{"compound": "B3 BeS", "method": "r2SCAN", "volume [Å³ per atom]": 14.5}
{"compound": "Cu2GaSn", "space_group": "Fm-3m", "method": "r2SCAN", "volume [Å³ per atom]": 16.1}
{"compound": "Li2ZnMnF6", "space_group": "R-3", "method": "r2SCAN", "volume [Å³ per atom]": 11.1}
{"compound": "Sb4Te3", "space_group": "R-3m", "method": "optB86b-vdW", "volume [Å³ per atom]": 32.1, "measured": "volume = 31.50 Å³/atom (293 K, diffraction)"}
{"compound": "HfSnO4", "space_group": "P2/c", "method": "r2SCAN+U", "volume [Å³ per atom]": 12.1}
{"compound": "NiAuBi2", "space_group": "P-3m1", "method": "r2SCAN+rVV10", "volume [Å³ per atom]": 22.1}
{"compound": "Zr2GeAs3", "space_group": "P-4m2", "method": "vdW-DF-cx", "volume [Å³ per atom]": 18.6}
{"compound": "LaN2", "space_group": "C2/c", "method": "HSE06", "volume [Å³ per atom]": 14.5}
{"compound": "BaCrF7", "space_group": "P2_1/c", "method": "r2SCAN", "volume [Å³ per atom]": 14.2}
{"compound": "Sc3Ni2", "space_group": "R-3", "method": "r2SCAN", "volume [Å³ per atom]": 18.0}
{"compound": "NaSrHg", "space_group": "I4/mmm", "method": "r2SCAN+rVV10", "volume [Å³ per atom]": 32.3}
{"compound": "Ti4AlC2", "space_group": "Cmcm", "method": "PBEsol", "volume [Å³ per atom]": 12.9}
{"compound": "SrIrSi3", "space_group": "I4mm", "method": "r2SCAN", "volume [Å³ per atom]": 18.2}
{"compound": "Y2CdGe2", "space_group": "P4/mbm", "method": "r2SCAN", "volume [Å³ per atom]": 22.4}
{"compound": "ZrW7", "space_group": "P4/mmm", "method": "optB86b-vdW", "volume [Å³ per atom]": 16.4}
{"compound": "K2Pd2Sn", "space_group": "Immm", "method": "r2SCAN+rVV10", "volume [Å³ per atom]": 26.8}
{"compound": "OsSbSe", "space_group": "P2_1/c", "method": "r2SCAN+rVV10", "volume [Å³ per atom]": 19.9}
{"compound": "Sc2S3", "space_group": "R-3", "method": "r2SCAN+rVV10", "volume [Å³ per atom]": 21.4}
{"compound": "W2Mn3Si", "space_group": "P6_3/mmc", "method": "r2SCAN", "volume [Å³ per atom]": 12.7}
{"compound": "Ni4AlGe3", "space_group": "Cm", "method": "r2SCAN", "volume [Å³ per atom]": 13.1}
{"compound": "Tl2TiO3", "space_group": "Pnma", "method": "HSE06", "volume [Å³ per atom]": 20.0}
{"compound": "SrCa2Ga2Si2", "space_group": "Immm", "method": "r2SCAN", "volume [Å³ per atom]": 24.6}
{"compound": "perovskite YCrO3", "method": "r2SCAN", "volume [Å³ per atom]": 10.9}
{"compound": "Ca3MoO6", "space_group": "P2_1/c", "method": "r2SCANh", "volume [Å³ per atom]": 12.7}